According to HSE06, CdCu2SiTe4 in Fmm2, #42 has a median energy of optical transitions of 4.655 eV.
At the HSE06 level, a 2D slab of vanadium(III) oxychloride (+2.4% in-plane biaxial strain) (remark: doubtful: this k-mesh is coarse for a metal) shows an electron affinity χ of 4.8 eV.
At the MACE-MPA-0 (machine-learned potential) level, Cd2Pb2SnTe5 in R3m, #160 shows an average volume per atom of 32 Å³ per atom.
At the r2SCAN+D3(BJ) level, AuC2N3 in Cmcm, #63 shows a mass per unit volume of 5.308 g/cm³, an average nearest-neighbor distance ⟨d_NN⟩ of 1.314 Å, a lattice constant a of 3.385 Å, a lattice parameter b of 5.824 Å, a unit-cell edge length c of 16.69 Å and an Au-site bond length averaged over the 2 nearest neighbours of 1.957 Å.
According to PBEsol, Ag3I6Rb in Cmmm, #65 has an E_form of -0.6 eV/atom.
According to PBEsol, CMg2NTi4 in P-3m1, #164 (keeping the Mg2Zr4CN lattice) has a calculated E_gap of 0.0 eV.
According to HSE06, Br6CrCs2 in Fm-3m, #225 has a largest local magnetic moment (spin contribution) of 3.059 μB.
According to r2SCAN+rVV10, As2BIn2Sb in Imm2, #44 (+1% uniaxial strain parallel to [100]) has a mean density of states in a window of roughly ±0.2 eV centred on E_F of 0.109 states/eV per atom.
According to optB86b-vdW, C3Nb2Ti2 in R-3m, #166 has a mean density of states in a window of roughly ±0.2 eV centred on E_F of 0.483 states/eV per atom.
According to r2SCAN+rVV10, BiFeGa2O6 in R3, #146 (keeping the BiIn2FeO6 lattice) has a largest local magnetic moment (spin contribution) of 3.960 μB.
At the PET-OMAD-S+D3(BJ) (machine-learned potential) level, BeCu2GeTe4 in I-4 shows an average volume per atom of 24 Å³ per atom.
According to LDA, AlFeGe in I4mm, #107 has an E_form of -0.3 eV/atom.
At the AM05 level, CoPbS2 in P4/nmm, #129 (alternating spin-up and spin-down (110) planes) (remark: doubtful: it includes the strain energy of another functional's geometry) shows a total energy with respect to the ferromagnetically initialised solution of -17.84 meV per Co atom.
At the rev-vdW-DF2 level, MnRbSb in P4/nmm, #129 (keeping the RbMnBi lattice) shows a calculated E_gap of 0.7 eV.
At the BLYP level, IrSiTi in Pnma, #62 shows a mean density of states in a window of roughly ±0.4 eV centred on E_F of 0.669 states/eV per atom.
At the HSE06 level, La2Au6Tl in P-3m1 (on the lattice of La2Au6Al) shows an elastic constant C33 of 159.0 GPa, an elastic constant C44 of 40.97 GPa, a ν (Hill average) of 0.420, a polycrystalline longitudinal sound velocity of 3.176 km s⁻¹, a transverse sound velocity v_t of the polycrystalline aggregate of 1.181 km s⁻¹ and a Debye characteristic temperature from elastic data of 143.0 K.
At the r2SCAN+D3(BJ) level, Ni2SSe3 in C2/m, #12 shows a mean density of states in a window of roughly ±0.4 eV centred on E_F of 0.445 states/eV per atom.
According to PBEsol, PSc4SnTe2 in P2/m, #10 has an average volume per atom of 23 Å³ per atom.
According to HSEsol, CoMoRu3Ti3 in P4mm, #99 (+1% biaxial strain parallel to (100)) has a total magnetic moment per atom of 0.3 μ_B/atom.
At the PBEsol level, GaNiSc2 in P4/mmm, #123 (remark: doubtful: differences from other cells or methods may come from unequal k-meshes, smearings or other settings) shows a modulus of rigidity (Hill average) of 45.09 GPa, a Young's modulus (Voigt–Reuss–Hill average) of 117.7 GPa, an elastic constant C11 of 148.7 GPa, an elastic constant C12 of 72.66 GPa, an elastic constant C13 of 84.59 GPa and an elastic constant C33 of 123.2 GPa.
According to HSE06, La2PbHfO6 in R3 has a calculated E_gap of 4.2 eV.
At the HSE06 level, MgCd3S4 in I-42m shows an E_form of -0.9 eV/atom.
At the HSE06 level, Cu2Gd2S5 in P42/m, #84 shows a mean density of states in a window of roughly ±0.4 eV centred on E_F of 0.112 states/eV per atom, a spin polarization near E_F of 28.46 % and a largest local magnetic moment (spin contribution) of 7.008 μB.
According to r²SCAN, CO8Rb3V in Cm, #8 has an E_form of -1.8 eV/atom.
According to HSE06, Al5SnSr4 in Amm2, #38 has an average volume per atom of 31 Å³ per atom.
At the r²SCAN level, Ni2RhAl3 in P3m1 shows a calculated E_gap of 0.0 eV.
According to AM05, Al2B2NP3 in P3m1, #156 (uniaxial [11-20] strain of +1%, laterally clamped) has a mean density of states in a window of roughly ±0.2 eV centred on E_F of 0.070 states/eV per atom.
According to HLE17, dry ice (carbon dioxide) (+1.5% uniaxial strain parallel to [110]) (remark: doubtful) has a hole effective mass (harmonic mean over directions) of 6.936 m₀.
In experiments on TaCo2 (Fd-3m), the volume is 12.59 Å³/atom (diffraction). At the PBEsol level, C15 TaCo2 in Fd-3m shows an average volume per atom of 12 Å³ per atom.
According to r²SCAN, lutetium sulfide in Pnma, #62 (+2% uniaxial strain parallel to [001]) has a first-shell S bond distance (max.) of 2.808 Å and a mean ε_trans of -0.586 %.
According to HSE06, CdPd2Y3 in P4/mmm, #123 (remark: doubtful: it includes the strain energy of another functional's geometry) has an E_form of -0.8 eV/atom.
According to PBEsol, BaHSb in P1, #1 has a Debye characteristic temperature from elastic data of 193.4 K.